Simulation summary

| crystal | space group | system | method | result | expt. |
|---|---|---|---|---|---|
| PtPdSe3S | P21 | uniaxial [010] strain of +1.5% | rev-vdW-DF2 | lattice constant a 5.811 Å; b 5.762 Å; c lattice constant 7.799 Å; calculated density 7.256 g/cm³; mean nearest-neighbour (NN) spacing 2.381 Å; minimum first-shell coordination distance d_min of Pd 2.440 Å | - |
| SnGe5Si10 | P1 | - | PBEsol | lattice constant a 6.830 Å; b 7.887 Å; c lattice constant 7.887 Å; calculated density 3.647 g/cm³; mean nearest-neighbour (NN) spacing 2.380 Å; minimum first-shell coordination distance d_min of Sn 2.524 Å | - |
| BaNCTeCl | P21/m | -2.4% biaxial strain in the (100) plane | PBE | lattice constant a 6.151 Å; b 4.545 Å; c lattice constant 10.01 Å; calculated density 3.925 g/cm³; mean nearest-neighbour (NN) spacing 2.071 Å; minimum first-shell coordination distance d_min of C 1.183 Å | - |
| PbSi5 | P3m1 | uniaxial [0001] strain of +1.2% | PBEsol | lattice constant a 3.977 Å; c lattice constant 10.01 Å; calculated density 4.211 g/cm³; mean nearest-neighbour (NN) spacing 2.404 Å; minimum first-shell coordination distance d_min of Si 2.347 Å; largest Si–ligand distance in the first coordination shell 2.669 Å | - |
| BiSbS3 | - | two-dimensional crystal | PBEsol | lattice constant a 3.924 Å; mean nearest-neighbour (NN) spacing 2.724 Å; separation of the outermost nuclei along the surface normal 6.535 Å | - |
| ilmenite sodium niobate | - | - | PBEsol | lattice constant a 5.327 Å; c lattice constant 15.58 Å; calculated density 4.264 g/cm³; mean nearest-neighbour (NN) spacing 1.984 Å | a = 5.343, c = 15.649 Å (time-of-flight powder neutron diffraction); NaNbO3 (orthorhombic, Pbcm): density 4.55 g/cm³ |
| Ba2Ti2Co2As4O | I4/mmm | +1.2% (001) biaxial strain | PBE | lattice constant a 4.087 Å; c lattice constant 26.71 Å; calculated density 5.985 g/cm³; mean nearest-neighbour (NN) spacing 2.524 Å; minimum first-shell coordination distance d_min of Ti 2.043 Å; largest Ti–ligand distance in the first coordination shell 2.043 Å | - |
| SrZrSi2 | Amm2 | +0.5% biaxial strain in the (001) plane | PBEsol | lattice constant a 3.789 Å; b 4.066 Å; c lattice constant 11.40 Å; calculated density 4.446 g/cm³; mean nearest-neighbour (NN) spacing 2.668 Å; minimum first-shell coordination distance d_min of Zr 2.812 Å | - |